Simulation summary

| Formula | Space group | Case | experiment | Theory | Remark | Result |
|---|---|---|---|---|---|---|
| zinc-blende GaN | F-43m | -0.8% biaxial strain in the (001) plane | unstrained GaN (P63mc): volume 11.52 Å³/atom (diffraction) | Stillinger-Weber (force field) | - | volume 11 Å³/atom |
| Sc2CSb | P6_3/mmc | - | - | MACE-MPA-0 (machine-learned potential) | - | formation energy -0.8 eV/atom |
| HfSnO4 | P-421m | 2 + 2 superlattice | - | DFT (PBEsol) | - | calculated band gap 2.6 eV |
| SiSTe | R-3m | biaxially strained by +1.5% in the (0001) plane, cell otherwise fixed | - | r2SCAN+D3(BJ) | - | density of states within about 0.2 eV of the Fermi level 0.324 states/eV per atom; energy relative to the unstrained cell 5.299 meV/atom; mean in-plane stress, positive in tension 2.457 GPa |
| ordered GaP0.5Sb0.5 | Pmn2_1 | - | - | DFT (r2SCAN) | without LO-TO splitting | highest zone-center phonon 353 cm-1 |
| Zn2HfO4 | Pbam | - | - | PET-MAD-S 1.6 (machine-learned potential) | - | shear modulus (Hill average) 63.32 GPa; Young's modulus (Hill average) 169.2 GPa; Poisson's ratio (Hill average) 0.336; longitudinal speed of sound in a polycrystal 5.809 km/s; transverse speed of sound in a polycrystal 2.887 km/s; elastic Debye temperature 425.4 K |
| TiSn3S3Se5 | P3m1 | +0.8% uniaxial strain along [1-100] | - | optPBE-vdW | - | volume 26 Å³/atom |
| KAg4NBr2 | R-3m | - | - | PET-OMat-S (machine-learned potential) | - | formation energy -0.1 eV/atom |